Simulation summary

## indium silver tin antimonide (In2Ag2SnSb) (P4mm, No. 99)
r2SCAN results
remark: without LO-TO splitting
highest Γ-point phonon frequency: 127 1/cm

## SnHfO3 (R3m), -3% biaxial strain in the (0001) plane
PBEsol results
remark: without LO-TO splitting
highest Γ-point phonon frequency: 655 1/cm

## hafnium telluride (Hf3Te2) (I4/mmm, No. 139)
r2SCAN+D3(BJ) results
remark: without LO-TO splitting
highest Γ-point phonon frequency: 175 1/cm

## wurtzite cadmium oxide (P6_3mc, No. 186)
AM05 results
remark: without LO-TO splitting
highest Γ-point phonon frequency: 432 1/cm
measured: CdO (rocksalt, Fm-3m): highest zone-centre phonon = 262 cm⁻¹ (infrared measurements)

## In4NP3 (R3m, No. 160)
r2SCAN results
remark: without LO-TO splitting
highest Γ-point phonon frequency: 505 1/cm

## intermetallic AgNi3Al4 (Cmmm, No. 65)
PBEsol results
remark: without LO-TO splitting
highest Γ-point phonon frequency: 359 1/cm

## Sc3TiBi2P2 (P3m1)
r2SCAN results
remark: without LO-TO splitting
highest Γ-point phonon frequency: 343 1/cm

## HfZrO4 (Cmmm), +1% biaxial strain in the (100) plane
PBEsol results
remark: without LO-TO splitting
highest Γ-point phonon frequency: 765 1/cm

## L10 NiFe
optPBE-vdW results
remark: without LO-TO splitting
highest Γ-point phonon frequency: 281 1/cm

## In2Al2N3As (Cmm2, No. 35)
PET-OMat-S (machine-learned potential) results
remark: without LO-TO splitting
highest Γ-point phonon frequency: 593 1/cm

## beryllium silver vanadium oxide (BeAgVO4) (I-4, No. 82)
r2SCAN results
remark: without LO-TO splitting
highest Γ-point phonon frequency: 903 1/cm

## ordered Si0.5Ge0.5 (Cm, No. 8), at 3 GPa
r2SCAN results
remark: without LO-TO splitting
highest Γ-point phonon frequency: 502 1/cm
measured: Si0.5Ge0.5 (diamond-type random alloy, Fd-3m): highest zone-centre phonon = 490 cm⁻¹ (film, 300 K, Raman scattering)

## BaCaBi2O4I2 (Amm2), +1% biaxial strain in the (001) plane
PBEsol results
remark: without LO-TO splitting
highest Γ-point phonon frequency: 512 1/cm

## ordered HgS0.25Se0.25Te0.5 (P3m1, No. 156)
PET-MAD-S 1.6 (machine-learned potential) results
remark: without LO-TO splitting
highest Γ-point phonon frequency: 231 1/cm

## potassium silver iridium chloride (K2AgIrCl6) (P-3m1, No. 164)
LDA results
remark: without LO-TO splitting
highest Γ-point phonon frequency: 337 1/cm

## intermetallic Ni2Bi (Fd-3m, No. 227)
r2SCAN results
remark: without LO-TO splitting
highest Γ-point phonon frequency: 252 1/cm

## intermetallic Y2LaCu (P4mm, No. 99)
HSE06 results
remark: without LO-TO splitting
highest Γ-point phonon frequency: 132 1/cm

## intermetallic Ti6InBi (P-6m2, No. 187)
r2SCAN results
remark: without LO-TO splitting
highest Γ-point phonon frequency: 263 1/cm

## RuAg (P4/mmm)
PBEsol results
remark: without LO-TO splitting
highest Γ-point phonon frequency: 217 1/cm

## cesium sodium molybdenum chloride (CsNaMoCl6) (P312, No. 149), +2.4% biaxial strain in the (0001) plane, other dimensions held
PBEsol results
remark: without LO-TO splitting
highest Γ-point phonon frequency: 322 1/cm

## La2PtPdP2 (P-6m2), +2% biaxial strain in the (0001) plane, other dimensions held
HSE06 results
remark: without LO-TO splitting
highest Γ-point phonon frequency: 244 1/cm

## titanium orthosilicate (C222_1, No. 20)
r2SCAN results
remark: without LO-TO splitting
highest Γ-point phonon frequency: 1161 1/cm

## 8H-zinc sulfide (P6_3mc, No. 186)
r2SCAN results
remark: without LO-TO splitting
highest Γ-point phonon frequency: 342 1/cm
measured: ZnS (F-43m): highest zone-centre phonon = 277.5 cm⁻¹ (16 K, Raman scattering)

## palladium diantimonide (Pnnm, No. 58), -2.4% uniaxial strain along [010]
PBEsol results
remark: without LO-TO splitting
highest Γ-point phonon frequency: 217 1/cm

## sodium bismuth sulfide (Na3BiS4) (I-42m, No. 121), on the lattice of Ag3BiS4
PET-MAD-S 1.6 (machine-learned potential) results
remark: without LO-TO splitting
highest Γ-point phonon frequency: 358 1/cm

## BaSr3Ni4Si4 (I4mm), at 2 GPa
r2SCAN results
remark: without LO-TO splitting
highest Γ-point phonon frequency: 368 1/cm

## intermetallic Fe4Ir (I4/m, No. 87), +3% uniaxial strain along [110]
PBEsol results
remark: without LO-TO splitting
highest Γ-point phonon frequency: 301 1/cm

## MgB2C2 (Pnnm, No. 58)
PBEsol results
remark: without LO-TO splitting
highest Γ-point phonon frequency: 1157 1/cm

## silver cadmium oxide (Ag2CdO4) (I4_1/a, No. 88)
r2SCAN results
remark: without LO-TO splitting
highest Γ-point phonon frequency: 612 1/cm

## InTe (P-6m2)
rVV10 results
remark: without LO-TO splitting
highest Γ-point phonon frequency: 191 1/cm

## BeZn3SeTe3 (R3m)
PBEsol results
remark: without LO-TO splitting
highest Γ-point phonon frequency: 475 1/cm

## Ca4BiTe2Br (I4/mmm, No. 139), at 1 GPa
PBEsol results
remark: without LO-TO splitting
highest Γ-point phonon frequency: 191 1/cm